{"formula": "magnesium tantalate (MgTa2O6)", "sg": "P42/mnm", "xc": "r2SCAN", "total (electronic + ionic) dielectric constant": 31.4, "expt.": "static permittivity 30.3 (ceramic, microwave frequency)"}
{"formula": "L21 InTiPd2(110) slab", "xc": "r2SCAN", "surface energy σ [J/m²]": 1.41}
{"formula": "Sn2MgCa3O8", "sg": "C2/c", "xc": "r2SCAN", "crystal density [g cm⁻³]": 4.60, "signed distance to the hull of all other phases (positive above) [meV atom⁻¹]": 134, "cohesive energy per atom [eV per atom]": 5.21}
{"formula": "As3Se4", "sg": "R-3m", "case": "face: (0 0 1)", "xc": "RPBE", "remark": "on (0001)", "E_pzc from RPBE [V]": -0.39, "EDL capacitance calculated with the RPBE functional [μF/cm²]": 12.6}
{"formula": "Mo6InGd3O24", "sg": "P1", "xc": "r2SCAN", "calculated bandgap energy [eV]": 3.51}
{"formula": "AlGaZnO4", "sg": "Imma", "case": "Ag_Zn center", "xc": "the study of a defect (r²SCAN, against HSE06's band edges)", "ΔH_f of the defect at E_F = E_VBM + E_g/2 in its most favorable growth limit [eV]": 2.09}
{"formula": "Ca2Bi2O5", "sg": "P-1", "case": "interstitial H", "xc": "the study of a defect (r²SCAN, against HSE06's band edges)", "ΔH_f of the defect at E_F = E_VBM + E_g/2 in its most favorable growth limit [eV]": 0.17}
{"formula": "Nb2Te", "sg": "P4/nmm", "xc": "linear response in r²SCAN", "electron-phonon mass enhancement parameter λ at the r2SCAN level": 1.07}
{"formula": "chalcopyrite-type CuPN2", "xc": "B3LYP", "E_form [eV per atom]": -0.14}
{"formula": "InAg3Ca4", "sg": "R-3m", "xc": "r2SCAN", "E_form [eV per atom]": -0.36}
{"formula": "Sn12MgBa7O32", "sg": "Cm", "case": "spin-unpolarized", "xc": "r²SCANh", "E_form [eV per atom]": -2.24}
{"formula": "IrThH3", "sg": "P21/m", "xc": "r2SCAN", "bulk modulus B [GPa]": 124}
{"formula": "Ti4HfN4", "sg": "C2/m", "xc": "r2SCAN", "crystal density [g cm⁻³]": 7.11, "signed distance to the hull of all other phases (positive above) [meV atom⁻¹]": 52, "cohesive energy per atom [eV per atom]": 6.68, "total density of states (TDOS) at E_F [per eV per atom]": 0.57}
{"formula": "Cu3Pd4Si", "sg": "I4/mmm", "xc": "r2SCAN", "crystal density [g cm⁻³]": 10.15, "signed distance to the hull of all other phases (positive above) [meV atom⁻¹]": 30, "total density of states (TDOS) at E_F [per eV per atom]": 0.31}
{"formula": "In2Cu3", "sg": "P-3m1", "xc": "r2SCAN", "modulus of elasticity in shear [GPa]": 33, "elastic modulus [GPa]": 89}
{"formula": "W4Ba7O19", "sg": "C2/m", "xc": "DD-r²SCANH with spin-orbit coupling", "calculated bandgap energy [eV]": 5.08}
{"formula": "Sr3Ge2Se7", "sg": "P21/c", "xc": "r²SCAN+rVV10", "net magnetization [μB per atom]": 0.00}
{"formula": "Hf2PSe2", "sg": "R-3m", "xc": "r²SCAN+rVV10", "net magnetization [μB per atom]": 0.00}
{"formula": "MnGeTe3", "sg": "R-3", "xc": "r²SCAN+rVV10", "bulk modulus B [GPa]": 31}
{"formula": "Sc3CoO7", "sg": "Amm2", "xc": "r2SCAN", "volume per atom [Å³/atom]": 10.5}
{"formula": "AuCd15O8Te8", "sg": "P1", "xc": "r2SCAN", "largest site-resolved magnetic moment [μ_B]": 0.21, "magnetization [T]": 0.00, "energy gain of the FM state over the most stable alternative spin configuration [meV per magnetic atom]": -1}
{"formula": "SnIn2ZnAs4", "sg": "I-42m", "xc": "HSE06", "calculated smallest direct gap [eV]": 0.56, "calculated fundamental gap including spin–orbit effects [eV]": 0.43}
{"formula": "In3SbS2", "sg": "Immm", "xc": "r2SCAN", "crystal density [g cm⁻³]": 5.99, "signed distance to the hull of all other phases (positive above) [meV atom⁻¹]": 127, "cohesive energy per atom [eV per atom]": 3.03, "total density of states (TDOS) at E_F [per eV per atom]": 0.24}
{"formula": "SnBa3N", "sg": "P63/mmc", "xc": "r2SCAN", "largest site-resolved magnetic moment [μ_B]": 0.41, "magnetization [T]": 0.06, "absolute spin polarisation at the Fermi level [%]": 55, "energy gain of the FM state over the most stable alternative spin configuration [meV per magnetic atom]": 8}
{"formula": "Al2ZnAg", "sg": "R3m", "case": "partner: Al(111), face: (1 0 4)", "xc": "r2SCAN", "r²SCAN adhesion energy per unit area on aluminum (111) [J/m²]": 1.63, "W_ad/W_coh with Al(111) (r2SCAN)": 0.86}
{"formula": "AlNb2B6(0001) slab", "sg": "P6/mmm", "xc": "the study of adsorption in the RPA (on RPBE's orbitals and structures)", "ΔE_RPA(top − best non-top site) for CO [eV]": 0.56}
{"formula": "maricite-type VMnAgO4", "xc": "r²SCAN+U", "E_form [eV per atom]": -1.89}
{"formula": "SrHo2Al2O7", "sg": "I4/mmm", "xc": "r2SCAN", "volume per atom [Å³/atom]": 11.0}
{"formula": "Mn2Zr(10-12) slab", "sg": "P63/mmc", "xc": "r2SCAN", "vacuum work function [eV]": 3.66}
{"formula": "SnCd2S4", "sg": "I-42m", "xc": "r2SCAN", "high-frequency dielectric constant ε_∞ (r2SCAN)": 5.18}
{"formula": "CdC6O4N10H8", "sg": "C2/c", "xc": "r²SCAN+rVV10", "volume per atom [Å³/atom]": 10.2, "expt.": "volume 10.58 Å³/atom (193 K, diffraction)"}
{"formula": "CdAgLaAs2", "sg": "P3m1", "xc": "r2SCAN", "bulk modulus B [GPa]": 70}